Simulation summary

MACE-MPA-0 (machine-learned potential) run on BaSrNb2O6 [P4/mmm] (remark: without LO-TO splitting) finished: top zone-centre optical mode = 576 1/cm
MACE-MPA-0 (machine-learned potential) run on Pb3Ge13 [P3m1], +2.25% shear strain between [1-100] and [0001] finished: energy relative to the unstrained structure = 0.864 meV atom⁻¹, τ = 0.462 GPa
WC run on In2AsSb [P-4m2] finished: softest optical mode frequency at q = 0 (negative if unstable) = 40.28 1/cm
SevenNet-0 (machine-learned potential) run on CuZn5O6 [P3m1, No. 156] finished: C44 = 29.62 GPa
PBEsol run on Ca6MnN5 [P63/mcm, No. 193], spins ferromagnetic finished: a-axis lattice constant = 6.155 Å, lattice constant c = 12.20 Å, ρ_calc = 3.033 g/cm^3, ⟨d_NN⟩ = 2.176 Å; vs measured: Ca6MnN5 (P63/mcm): a = 6.227, c = 12.312 Å (powder X-ray diffraction)
PBEsol run on In6Sn [C2/m], +0.75% biaxial strain in the (001) plane (remark: doubtful) finished: energy relative to the unstrained structure = 0.909 meV atom⁻¹
PBE run on purple plague (AuAl2) [Fm-3m] finished: volume = 18.5 Å^3/atom; vs measured: volume 18.00 Å³/atom (diffraction)
PW91 run on FeRu [Pm-3m, No. 221] finished: computed band gap = 0.00 eV
PBE run on 4H-Ge [P63/mmc], +1.8% shear strain between [1-100] and [11-20] (remark: without LO-TO splitting) finished: top zone-centre optical mode = 277 1/cm; vs measured: unstrained Ge (diamond type, Fd-3m): highest zone-centre phonon 301 cm⁻¹ (Raman scattering)
PBE run on PtAgCu2 [R-3m], +0.8% uniaxial strain along [0001] finished: volume = 14.5 Å^3/atom
TPSS run on Ir2TlSn2 [P-3m1, No. 164] (remark: doubtful: it includes the strain energy of another functional's geometry) finished: E_f = -0.01 eV atom⁻¹
PBEsol run on InBP2 [P3m1, No. 156], +3% uniaxial strain along [0001], other dimensions held finished: N(E) within ~0.2 eV of E_F = 0.186 states/eV per atom, average v_F = 4.124 10⁵ m/s, energy relative to the unstrained structure = 11.94 meV atom⁻¹, uniaxial stress σ (positive in tension) = 6.847 GPa
PBEsol run on LiFe2ZnAs2 [Pmma, No. 51], +2% biaxial strain in the (001) plane finished: a-axis lattice constant = 5.542 Å, lattice constant b = 5.541 Å, lattice constant c = 5.590 Å, ρ_calc = 6.459 g/cm^3, ⟨d_NN⟩ = 2.406 Å, shortest As–neighbor distance in the first coordination shell = 2.339 Å
PBE+D3(BJ) run on PbZnTe2 [P-4m2, No. 115] finished: computed direct gap E_g,dir = 1.249 eV
LDA run on willemite-II silicon nitride [I-43d, No. 220], +1.12% shear strain between [001] and [110] (remark: doubtful) finished: harmonic mean of the directional hole effective masses = 1.253 m0
r2SCAN+SOC run on cubic perovskite AlBiO3 [Pm-3m], at 2.5 GPa (remark: doubtful) finished: harmonic mean of the directional hole effective masses = 1.203 m0
revPBE run on Pt3NiGeSi3 [Pm, No. 6], at 5 GPa finished: computed band gap = 0.00 eV
r2SCAN+rVV10 run on lithium bismuthate (LiBiO3) [R-3c, No. 167] finished: computed band gap = 0.75 eV; vs measured: LiBiO3 (Pccn): optical gap 1.8 eV (diffuse reflectance)
MACE-MPA-0 (machine-learned potential) run on Ta2TiVC4 [P2/m], +2% biaxial strain in the (001) plane finished: energy relative to the unstrained structure = 15.15 meV atom⁻¹, avg. in-plane stress (+ = tension) = 11.36 GPa
rVV10 run on Tc2N [P63/mmc, No. 194] finished: N(E) within ~0.2 eV of E_F = 0.536 states/eV per atom
PBE run on BaAl4 [I4/mmm, No. 139], +4.5% biaxial strain in the (001) plane finished: volume = 25.0 Å^3/atom
LDA run on Sc3BPb [Pm-3m, No. 221] finished: volume = 19.1 Å^3/atom; vs measured: volume 19.75 Å³/atom (diffraction)
SevenNet-0+D3(BJ) (machine-learned potential) run on Ga3Al3N2P4 [Cm], -1.6% biaxial strain in the (010) plane finished: energy relative to the unstrained structure = 3.633 meV atom⁻¹, avg. in-plane stress (+ = tension) = -2.025 GPa
SevenNet-0 (machine-learned potential) run on TiPt3Si3Ge [Pm, No. 6] (remark: doubtful: it relaxed to a cell whose proportions differ from the given one's by over 8%) finished: E_f = -0.64 eV atom⁻¹